Simulation summary

PBEsol run on AlGaInN3 (Cm) finished: mean atomic volume = 12.3 Å³/atom
PBEsol run on tetragonal TiPbO3 (remark: doubtful) finished: density = 7.925 g/cm³, c = 4.258 angstrom; vs observed: density = 7.78 g/cm³ (ceramic), a = 3.9, c = 4.151 Å (diffraction)
PBE run on ZrCo2P12 (C2/c) finished: cell length a = 16.77 angstrom, unit-cell edge length b = 5.761 angstrom, c = 10.88 angstrom, angle between the a and c axes of the conventional cell = 117.9 degrees
PET-OMAD-S (machine-learned potential) run on W7Na (P-4m2) finished: mean atomic volume = 16.0 Å³/atom
HSE06 run on BiCa3PO8 (R3m) finished: calculated VBM–CBM gap = 3.11 eV
PBEsol run on ordered Ga0.625Al0.375N (Cm), Cm configuration, 58% heteroatomic pairs finished: mean atomic volume = 11.0 Å³/atom
bond-order (force field) run on ordered CdSe0.2Te0.8 (R3m), under biaxial strain of -1.6% in the (0001) plane finished: E(ε) − E(0) = 3.842 meV atom⁻¹, avg. in-plane stress (+ = tension) = -1.198 GPa
RPBE run on RuHfSr2O6 (I4/m), uniaxial strain ∥ [100]: +2.4% finished: mean atomic volume = 13.6 Å³/atom
PBE+D3 run on xenotime-type LuPO4 finished: mean atomic volume = 11.7 Å³/atom; vs observed: volume = 11.44 Å³/atom (298 K, diffraction)
LDA run on monoclinic ZrO2, under biaxial strain of +1.5% in the (001) plane finished: mean atomic volume = 11.5 Å³/atom; vs observed: unstrained ZrO2 (P21/c): volume = 11.72 Å³/atom (diffraction)
PET-OMat-S (machine-learned potential) run on HfSiC2 (P63mc) finished: B0 = 157 GPa
PET-OMAD-S (machine-learned potential) run on WTaCSi (R3m) (remark: doubtful: it relaxed to a cell whose proportions differ from the given one's by over 8%; without LO-TO splitting) finished: highest-frequency Γ mode without LO–TO splitting = 720 cm-1
PBE run on Pt10AuAlP2 (Pmmm), +0.75% biaxial strain in the (001) plane finished: E(ε) − E(0) = 1.059 meV atom⁻¹, avg. in-plane stress (+ = tension) = 1.321 GPa
HSEsol run on Sn2LaKO6 (Fm-3m) finished: calculated direct gap Eg,dir = 2.658 eV
SevenNet-0 (machine-learned potential) run on Ga2In3P4As (R3m), uniaxial strain ∥ [0001]: -0.75% finished: mean atomic volume = 24.6 Å³/atom
PET-OMAD-S (machine-learned potential) run on AlInPAs (Pmm2) finished: mean atomic volume = 24.0 Å³/atom
LDA run on Sn2Cu3Ag3 (Pm), uniaxial strain ∥ [010]: -0.75% finished: mean density of states in a window of roughly ±0.2 eV centred on EF = 0.268 states/eV per atom, E(ε) − E(0) = 0.376 meV atom⁻¹, longitudinal stress in uniaxial tension (+) or compression (−) = -0.662 GPa
LDA run on geikielite (TiMgO3) (remark: doubtful: it includes the strain energy of another functional's geometry) finished: formation energy from the elements = -3.24 eV/atom; vs observed: formation enthalpy = -1572.6 kJ/mol (298.15 K, solution calorimetry)
BLYP run on hexagonal VB2 finished: mean atomic volume = 8.2 Å³/atom; vs observed: volume = 7.93 Å³/atom (295 K, diffraction)
PBE run on Tl6AgAu (R-3m) finished: mean atomic volume = 28.1 Å³/atom
PBE run on Ge3Si (P-4m2), +1.5% shear strain between [100] and [001] (remark: without LO-TO splitting) finished: highest-frequency Γ mode without LO–TO splitting = 379 cm-1
PET-MAD-S 1.6+D3(BJ) (machine-learned potential) run on ordered WS1.5Te0.5 (P-6m2), P3m1 configuration, 15% heteroatomic pairs finished: formation energy from the elements = -0.73 eV/atom
PBEsol run on BaLi2S2 (P-3m1) finished: density = 3.257 g/cm³, average nearest-neighbour interatomic distance = 2.557 angstrom, cell length a = 4.239 angstrom, c = 7.056 angstrom, ⟨dNN⟩ (Li site, 4-fold coordination) = 2.540 angstrom
PBEsol run on SbAs (Pm-3m) (remark: doubtful) finished: mean density of states in a window of roughly ±0.2 eV centred on EF = 0.658 states/eV per atom, mean carrier speed at the Fermi energy = 11.51 10⁵ m/s
MACE-MPA-0 (machine-learned potential) run on PdCuSn8 (C222) (remark: without LO-TO splitting) finished: highest-frequency Γ mode without LO–TO splitting = 140 cm-1
MACE-MPA-0 (machine-learned potential) run on Al4Ni3Pt (Pm) finished: min. optical phonon freq. at Γ (imag. as negative) = 97.24 cm-1
PBE run on ordered RuGe0.75Si0.25 (R3), under biaxial strain of +1% in the (11-20) plane finished: c = 8.416 angstrom, density = 9.328 g/cm³, average nearest-neighbour interatomic distance = 2.453 angstrom, min. Ge–1NN distance = 2.457 angstrom, distance from germanium to the furthest atom in its first coordination sphere = 3.068 angstrom, lattice strain Δd/d0 of the (11-20) planes = -0.691 %
revPBE run on Ca2SiN2Cl2 (C2/m), 2 GPa finished: calculated direct gap Eg,dir = 3.238 eV
r2SCAN run on Al3Ga3In2N8 (Pm), Pm configuration, 43% heteroatomic pairs finished: mean atomic volume = 12.0 Å³/atom
LDA run on Cu3MgO4 (P-43m) finished: net spin moment = 0.00 μB/atom
revTPSS run on FeTiLa2O6 (P4/mmm) (remark: doubtful) finished: net spin moment = 0.02 μB/atom
PW91 run on ordered Cd0.5Hg0.5Se (P3m1) finished: C44 = 11.47 GPa, VRH Poisson's ratio = 0.381, longitudinal wave velocity of the polycrystalline aggregate = 3.320 km/s, polycrystalline shear wave velocity = 1.458 km/s, ΘD (elastic) = 158.5 K